Computed values

GGA-PBEsol predicts that Cs2Mg2Zn6As3P3 in Fmm2 (Fmm2 order with 47% unlike pairs) has a calculated minimum direct band gap of 0.272 eV.

GW (G₀W₀@HSE06) predicts that InGaB2As4 in P1 has a calculated minimum direct band gap of 0.860 eV.

HSE06+D3 gives Zr3Br2Cl4 in P3m1, #156 a calculated minimum direct band gap of 1.980 eV.

r²SCAN+D3(BJ) gives PdTe2Br6 in P-1, #2 (at p = 2 GPa) a calculated minimum direct band gap of 1.389 eV.

MN15 predicts that Cu2Ga4S6IBr in P1, #1 has a calculated minimum direct band gap of 4.120 eV.

As measured, unstrained GeS (Pnma) has a smallest direct gap of 1.6 eV (single crystal, room-temperature absorption). PBE0-1/3 gives α-germanium(II) sulfide (+1.8% [010]/[001] shear strain) a calculated minimum direct band gap of 3.002 eV and a median optical excitation energy of 6.324 eV.

HSE predicts that In2Al6AsPSb6 in Cm, #8 (-4.5% (001) biaxial strain) has a calculated minimum direct band gap of 0.468 eV, a strain energy of 48.07 meV atom⁻¹ and an avg. in-plane stress (+ = tension) of -6.339 GPa.

GGA-PBEsol predicts that HfSn3O8 in P2, #3 (at p = 12 GPa) has a calculated minimum direct band gap of 2.779 eV.

evGW0@r²SCAN gives Zn4S2SeTe in Pm, #6 (-1.6% (001) biaxial strain) a calculated minimum direct band gap of 2.022 eV.

HSE gives InBr2I in P63/mmc, #194 (cell parameters taken from TlBr2I) a calculated minimum direct band gap of 2.467 eV, a second-order elastic constant C11 of 7.98 GPa, a second-order elastic constant C12 of 5.66 GPa, a second-order elastic constant C13 of 8.90 GPa, a second-order elastic constant C33 of 20.56 GPa and a second-order elastic constant C44 of 0.20 GPa.

When unstrained Cu2CdSiS4 (Pmn21) is measured, the band gap is 2.52 eV (powder, UV/Vis/NIR diffuse reflectance). PBEsol0 predicts that Cu2CdSiS4 in Pmn21, #31 (-0.75% (010) biaxial strain) has a calculated minimum direct band gap of 3.031 eV.

HSE06+D3 gives GaS2 in P-1, #2 a calculated minimum direct band gap of 2.160 eV, a shear modulus (VRH average) of 12.53 GPa, a VRH-averaged elastic modulus E of 31.03 GPa and a Poisson's ratio (Hill) of 0.238.

PBE0 gives Cs3RbOI2 in Immm, #71 (under biaxial strain of +2% in the (001) plane, other dimensions fixed) a calculated minimum direct band gap of 2.730 eV.

r²SCAN predicts that C3H6MoN2O6 in P21/m, #11 (at p = 1.5 GPa) has a calculated minimum direct band gap of 2.973 eV.

r²SCAN predicts that Ag2CuSbS4 in I-42m, #121 (remark: doubtful: the gap is so narrow that the bands may be crossed or inverted) has a calculated minimum direct band gap of 0.029 eV.

PBE0 predicts that PbHg5S4Se2 in P3m1, #156 (cell parameters taken from PbCd5S4Se2) (remark: doubtful) has a calculated minimum direct band gap of 1.054 eV.

evGW@r²SCAN predicts that AlGa3S4Br4 in Cm, #8 has a calculated minimum direct band gap of 5.079 eV.

evGW0@r²SCAN gives Sc2Si4O11 in P-1, #2 (at p = 1.5 GPa) a calculated minimum direct band gap of 7.570 eV.

GGA-PBEsol predicts that CsKPb2As2 in P3m1, #156 has a calculated minimum direct band gap of 0.702 eV.

r²SCAN0 gives TlPbGeO3F in P-6m2, #187 a calculated minimum direct band gap of 4.921 eV.

GGA-PBEsol gives LiHfPtGa in F-43m, #216 a calculated minimum direct band gap of 2.082 eV.

HISS+SOC gives NaIn2Br3 in Immm, #71 a calculated minimum direct band gap of 2.624 eV.

PBE0 gives Rb2Ag2TiSe4 in C222, #21 a calculated minimum direct band gap of 3.264 eV and a median optical excitation energy of 6.966 eV.

When C30H12O4 (P-1) is measured, the optical gap is 2.2 eV (film, UV-vis absorption onset). HSE06+D3(BJ) gives C30H12O4 in P-1, #2 a calculated minimum direct band gap of 1.988 eV.

HSE predicts that YSc2Al2N5 in C2/m (+0.5% biaxial strain in the (001) plane) has a calculated minimum direct band gap of 2.256 eV.

LDA predicts that MgCu2F12 in P-4m2, #115 (cell parameters taken from MgAu2F12) (remark: doubtful: the gap is so narrow that the bands may be crossed or inverted) has a calculated minimum direct band gap of 0.175 eV.

r²SCAN+D3(BJ) predicts that K2CdSnBr6 in R3, #146 has a calculated minimum direct band gap of 2.569 eV.

DD-RSH-CAM gives MgSnZn4O6 in P3, #143 a calculated minimum direct band gap of 3.682 eV.

HSE predicts that HgZn6Se7 in R3m, #160 has a calculated minimum direct band gap of 1.319 eV.

TASK predicts that a freestanding sheet of SnInSbTe4 has a calculated minimum direct band gap of 1.044 eV.

HSE gives Ge4SSeTe2 in Fmm2, #42 a calculated minimum direct band gap of 0.412 eV.

LC-ωPBE predicts that Cs3Rb2CuSbAs in R3m, #160 has a calculated minimum direct band gap of 6.064 eV.